First-principles data

* Rb4P2S6·6H2O in P21/c, (0 1 0) slab, top layer 2 H (out of SH2), then O (out of RbO), Rb (out of RbO), S (out of SH2), Rb, H, HO, S, O, S, H, H, 2 P, H, H, S, O, S, HO, H, Rb, SH2, RbO, RbO, SH2 and Rb, from the bulk band edges: r2SCAN meta-GGA ionization potential 5.34 eV
* CaTa4O11 in P6322, (10-10) slab, top layer 2 O, then 2 O and 2 Ta, from the bulk band edges: r2SCAN meta-GGA ionization potential 7.16 eV
* Zn(N3)2 in C2, (2 0 -1) slab, top layer a half-occupied layer of N, then N, from the bulk band edges: HSE06 hybrid DFT ionization potential 7.26 eV
* Sr2GaTaO6 in I4/m, (1 1 0) slab, top layer Sr2O2, then O, from the bulk band edges: r2SCAN meta-GGA ionization potential 4.38 eV
* C11H18CdO10 in P-1, (0 1 0) slab, top layer 4 H (out of H4O), then H, CHO, O (out of H4O) and H, from the bulk band edges: r2SCAN+rVV10 ionization potential 5.62 eV
* NaGaH4 in Cmcm, (1 0 0) slab, top layer H, then NaGaH2, from the bulk band edges: HSE06 hybrid DFT ionization potential 7.50 eV
* CaSeO4 in Cmce, (1 0 0) slab, top layer O, then CaSeO2, from the bulk band edges: r2SCAN meta-GGA ionization potential 8.20 eV
* CdZn3Se4 in P-4m2, (0 0 1) slab, top layer a half-occupied layer of Zn, then Se, Zn, Se and Zn, from the bulk band edges: r2SCAN+rVV10 ionization potential 5.70 eV
* C14H26Cu2N4O10 in P-1, (1 1 -1) slab, top layer H (out of HO), then O (out of HO) and H2O, from the bulk band edges: r2SCAN+rVV10 ionization potential 5.04 eV
* Pb2PdBr6 in P21/c, (1 1 1) slab, top layer Br, then Br and Br, from the bulk band edges: HSE06 hybrid DFT ionization potential 7.24 eV
* GeS in P4/nmm, (1 0 0) slab, top layer a half-occupied layer of GeS, then GeS, from the bulk band edges: r2SCAN+rVV10 ionization potential 4.59 eV; vs expt.: GeS (orthorhombic layered, Pnma): ionisation energy = 5.74 eV (XPS)
* LaTaON2 in Fmmm, (010) surface, ending in La2N2 over O, from the bulk band edges: r2SCAN meta-GGA ionization potential 2.60 eV
* MgBeSi2P4 in I-4, (1 1 0) slab, top layer P, then BeSi, from the bulk band edges: r2SCAN meta-GGA ionization potential 6.06 eV
* SrYBS4 in P21/m, (1 1 0) slab, top layer B, then a half-occupied layer of S and 2 S, from the bulk band edges: r2SCAN meta-GGA ionization potential 5.87 eV
* CuSbOSe in Aem2, (1 1 0) slab, top layer Sb, then Se, from the bulk band edges: HSE06 hybrid DFT ionization potential 5.24 eV
* Cd4Te3S in Pmn21, (1 1 0) slab, top layer Te, then Cd and Te, from the bulk band edges: HSE06 hybrid DFT ionization potential 5.90 eV
* ottemannite Sn2S3, (1 0 0) slab, top layer Sn (out of SnS), then S (out of SnS), S, Sn (out of SnS), S (out of SnS) and SnS, from the bulk band edges: HSE06 hybrid DFT ionization potential 4.96 eV; vs expt.: Sn2S3 (Pnma): ionisation energy = 4.66 eV (single crystal, XPS valence band edge and secondary electron cutoff)
* Al2S3 in I41/amd, (1 1 2) slab, top layer a half-occupied layer of AlS2, then AlS2 and S, from the bulk band edges: r2SCAN meta-GGA ionization potential 6.49 eV
* huntite-type LaFe3(BO3)4, (10-11) slab, top layer O, then O and Fe, from the bulk band edges: HSE06 hybrid DFT ionization potential 8.09 eV
* half-Heusler TiPtSn in F-43m, (1 1 0) slab, top layer TiPtSn, then TiPtSn, from the bulk band edges: r2SCAN meta-GGA ionization potential 4.73 eV
* SrGe2B2O8 in Pnma, (0 0 1) slab, top layer Ge2O2, then O, from the bulk band edges: HSE06 hybrid DFT ionization potential 8.73 eV
* NaLi3BaB6O12 in R-3, (01-12) surface, ending in O over B, from the bulk band edges: HSE06 hybrid DFT ionization potential 6.80 eV
* BaAg2O2 in I41/amd, (101) surface, ending in half a plane of Ag over BaO, from the bulk band edges: r2SCAN meta-GGA ionization potential 3.90 eV
* RbY3F10 in Fm-3m, (1 0 0) slab, top layer Y, then a half-occupied layer of Rb and 4 F, from the bulk band edges: HSE06 hybrid DFT ionization potential 8.96 eV